Calculated properties

crystal & symmetry & case & theory & remark & result & measured \\
\hline
hexagonal NbTaC$_2$ & No. 187 & - & PET-OMat-S (machine-learned potential) & - & formation energy -0.41 eV per atom & - \\
tetragonal CoCuLaGe$_2$ & No. 119 & - & PBEsol & - & lattice constant a 4.141 Å; lattice constant c 10.02 Å; density 7.860 g/cm³; mean distance to the nearest neighbour 2.554 Å & - \\
tetragonal Co$_2$TiZrSb$_2$ & No. 115 & - & BLYP & - & lowest optical phonon at the zone centre (negative if imaginary) 96.90 cm⁻¹ & - \\
Ag3VO4 & P-1 & +2% biaxial strain in the (001) plane & PET-OMAD-S (machine-learned potential) & - & volume 14.2 Å³ per atom & unstrained Ag3VO4 (C2/c): volume 14.55 Å³/atom (153 K, diffraction) \\
CsPbF3 & Amm2 & - & PBE & - & energy relative to the Pm-3m structure -4.38 meV/atom & - \\
orthorhombic YAlO$_3$ (yttrium orthoaluminate) & No. 74 & - & WC & - & hole mass (harmonic mean over directions) 0.972 m_e & - \\
trigonal ZrHfS$_2$Se$_2$ & No. 156 & - & optB88-vdW & - & computed smallest direct gap 1.190 eV & - \\
monoclinic TaHfC$_2$ & No. 12 & chemically ordered, C2/m & LDA & - & density of states within about 0.4 eV of the Fermi level 0.265 states/eV per atom & - \\
monoclinic VTaTi$_6$C$_4$ & No. 8 & - & SevenNet-0 (machine-learned potential) & - & formation energy -0.67 eV per atom & - \\
monoclinic Al$_2$LuYO$_6$ & No. 14 & - & r2SCAN & - & lattice constant a 8.765 Å; lattice constant b 5.224 Å; lattice constant c 5.265 Å; density 5.704 g/cm³; mean distance to the nearest neighbour 1.845 Å; β of the conventional cell 91.56 ° & - \\
monoclinic AlGa$_3$P$_4$ & No. 8 & -2% biaxial strain parallel to (010) & PBEsol & - & mean electron effective mass 0.37 electron masses & - \\
cubic CuYK$_2$I$_6$ & No. 225 & - & PBE & - & computed band gap 1.76 eV & - \\
CsCl-type ruthenium monosilicide & No. 221 & at a pressure of 3 GPa & r2SCAN & - & volume 12.3 Å³ per atom & - \\
trigonal Zn$_2$MgO$_3$ & No. 156 & -1.5% biaxial strain parallel to (10$\bar{1}$0) & PBE & - & mean electron effective mass 0.23 electron masses & - \\
rhombohedral SnHg$_5$ & No. 155 & - & optB88-vdW & - & density of states within about 0.2 eV of the Fermi level 0.315 states/eV per atom & - \\
orthorhombic SnNiCuAg & No. 25 & - & PET-OMat-S (machine-learned potential) & without LO-TO splitting & highest zone-center phonon frequency 203 cm⁻¹ & - \\
tetragonal In$_5$P$_3$As$_2$ & No. 119 & - & LAK & - & volume 28.0 Å³ per atom & - \\
rock-salt tin telluride & No. 225 & - & PW91 & - & volume 32.7 Å³ per atom & volume 31.55 Å³/atom (diffraction) \\
B20 NiSi & P213 & - & r2SCAN & - & bulk modulus 202 GPa & bulk modulus 161 GPa (powder, diamond anvil cell XRD at room temperature) \\
monoclinic Si$_3$GeO$_8$ & No. 5 & applied [010]–[001] shear of +3.38% & PET-OMat-S+D3(BJ) (machine-learned potential) & - & energy relative to the unstrained cell 2.965 meV/atom; shear stress 1.988 GPa & - \\
ReO3-type aluminum fluoride & - & geometry optimized from trigonal R32 & GW (G₀W₀@PBEsol) & - & computed smallest direct gap 13.06 eV & AlF3 (R-3c): band gap 11.0 eV (approximate value) \\
FeCuCl$_4$ & - & two-dimensional crystal, strained +0.5% along both in-plane axes & PBE & - & net magnetic moment 0.83 μB per atom & - \\
orthorhombic Hf$_4$CO$_3$ & No. 47 & - & LDA & - & density of states within about 0.2 eV of the Fermi level 0.417 states/eV per atom & - \\
monoclinic Zn$_7$MgO$_8$ & No. 6 & -1.5% uniaxial deformation along [001], cell otherwise fixed & PBE & - & mean electron effective mass 0.18 electron masses & - \\